MgCd3S3Se (P3m1) (-2.4% biaxial strain in the (0001) plane) was studied in WC, where its volume equals 24.7 Å³/atom.
ordered Si0.5Sn0.25Ge0.25 (No. 9) (uniaxial strain ε = -1% along [001]) was studied in HSE, where its volume equals 23.8 Å³/atom.
Within r²SCAN, Al6PAs5 (No. 115) (4 GPa) is found to have a volume of 21.4 Å³/atom.
Within SevenNet-0 (machine-learned potential), VNi6Bi (No. 123) is found to have a volume of 12.5 Å³/atom.
wurtzite CdSe (P63mc) (-1% biaxial strain in the (0001) plane) was studied in GGA-PBEsol, where its volume equals 27.7 Å³/atom. In experiments on unstrained CdSe (P63mc), the volume is 28.05 Å³/atom (diffraction).
BaMgF2 (No. 166) was studied in PET-MAD-S 1.6 (machine-learned potential), where its volume equals 23.7 Å³/atom.
B4Al3NP6 (No. 160) was studied in r²SCAN, where its volume equals 13.9 Å³/atom.
Within rev-vdW-DF2, CuPt2Zn (No. 119) is found to have a volume of 14.2 Å³/atom.